* Cd3ZnS2Te2 in Pmm2, no. 25: r2SCAN calculated smallest direct gap 0.985 eV
* wurtzite H4NF, at a pressure of 6 GPa: PET-OMat-S+D3(BJ) (machine-learned potential) volume 8.1 Å³/atom; vs observed: H4NF (P63mc) at ambient pressure: volume 10.17 Å³/atom (diffraction)
* wurtzite-derived Mg2SbN3: r2SCAN (remark: without LO-TO splitting) top optical phonon 747 cm-1
* Co4CuAgAl2 in Cmmm, no. 65: HSE06 net moment 0.95 μB/atom
* Zn4SSeTe2 in Cm, no. 8: r2SCAN lowest optical phonon at the zone centre (negative if imaginary) 50.62 cm⁻¹
* CdIn4P4S in R3m, no. 160: HLE16 hole mass (harmonic mean over directions) 0.305 m_e
* Y2AgGa in P4/mmm, no. 123: MS2 volume 23.0 Å³/atom
* RbCrS2 in R3m, no. 160: MS-PBEl volume 22.2 Å³/atom
* Zn2GaNO2 in Cmc21, no. 36: r2SCAN (remark: without LO-TO splitting) top optical phonon 721 cm-1
* LaTlSe2 in R-3m, no. 166: PBEsol hole mass (harmonic mean over directions) 0.318 m_e, shear modulus (Hill average) 20.90 GPa, Young's modulus (Hill average) 53.47 GPa, elastic constant C11 70.23 GPa, elastic constant C12 23.21 GPa
* Y2BiO2 in I4/mmm, -1.2% biaxial strain in the (100) plane: r2SCAN density of states within about 0.2 eV of the Fermi level 0.118 states/eV per atom, energy relative to the unstrained cell 1.572 meV/atom, mean in-plane stress, positive in tension -1.207 GPa
* TiAl3 in Pmmm, no. 47: r2SCAN density of states within about 0.2 eV of the Fermi level 0.483 states/eV per atom, Drude plasma energy (mean over directions) 4.143 eV, resistivity times mean free path, ρλ (mean over directions) 15.13 10⁻¹⁶ Ω m²
* RbSbF6 in R-3, no. 148: r2SCAN (remark: without LO-TO splitting) top optical phonon 642 cm-1
* Sc2TiPt3 in Immm: SevenNet-l3i5 (machine-learned potential) shear modulus (Hill average) 28.90 GPa, Young's modulus (Hill average) 81.67 GPa, Poisson's ratio (Hill average) 0.413, longitudinal speed of sound in a polycrystal 4.197 km/s, transverse speed of sound in a polycrystal 1.617 km/s, elastic Debye temperature 207.9 K
* D019 WCo3 in P63/mmc, no. 194, (10-10) biaxial strain, ε = -1.5%: EAM (force field) (remark: without LO-TO splitting) top optical phonon 304 cm-1
* Rb4Au4Se3S in Imm2: PET-OMAD-S (machine-learned potential) transverse speed of sound in a polycrystal 0.994 km/s, elastic Debye temperature 105.0 K
* Sr2ZnO2Br2 in C2/m, no. 12, (100) biaxial strain, ε = -0.5%: r2SCAN lowest optical phonon at the zone centre (negative if imaginary) 62.21 cm⁻¹, mean electronic relative permittivity 3.513, long-wavelength refractive index (mean over directions) 1.874
* Rb2PbSe2O8 in R-3m: MACE-MPA-0 (machine-learned potential) (remark: without LO-TO splitting) top optical phonon 833 cm-1
* Mg2STe in P3m1: CAM-B3LYP calculated smallest direct gap 5.068 eV
* Ga4AsSb3 in Pmm2, no. 25: optB88-vdW volume 28.3 Å³/atom
* YPt2Pd in P4/mmm, no. 123: N12 (remark: without LO-TO splitting) top optical phonon 197 cm-1
* Ba4RhAsBrCl in P2/m, -1% uniaxial strain along [010]: PBEsol lowest optical phonon at the zone centre (negative if imaginary) 35.50 cm⁻¹
* Sn2AsI in R-3m, no. 166, with the lattice vectors of Pb2AsI: r2SCAN density of states within about 0.2 eV of the Fermi level 0.082 states/eV per atom
* PbSi5C4Ge2 in P3m1, no. 156: r²SCAN-L energy of formation 0.44 eV/atom
* MgSi2 in R-3m, on the lattice of MgGe2: TM calculated band gap 0.00 eV
* Li10N3Br in P-6m2, no. 187, (0001) biaxial strain, ε = +1%: r2SCAN energy relative to the unstrained cell 0.638 meV/atom, mean in-plane stress, positive in tension 1.300 GPa
* InGaAl2N4 in C2/m, no. 12, at a pressure of 2.5 GPa: G0W0+BSE refractive index at 589 nm with excitons 2.496
* CsRbCd2P2 in P4mm, no. 99, (001) biaxial strain, ε = +0.8%: PET-MAD-S 1.6+D3(BJ) (machine-learned potential) volume 28.2 Å³/atom
* Zn4SeS3F4 in P1, no. 1: WC (remark: doubtful: it includes the strain energy of another functional's geometry) energy of formation -1.28 eV/atom
* InGa2P3 in P3m1, no. 156, (0001) biaxial strain, ε = +1.6%: LDA energy relative to the unstrained cell 5.893 meV/atom, mean in-plane stress, positive in tension 2.687 GPa
* Na2ZnO2 in I4/mmm: SevenNet-0 (machine-learned potential) energy of formation -1.33 eV/atom; vs observed: Na2ZnO2 (phase not stated): formation enthalpy -188 kcal/mol, or -1.63 eV/atom (298 K)
* NaRhS2 in P-3m1, no. 164, uniaxial strain ∥ [11-20]: -1%: TASK calculated band gap 1.50 eV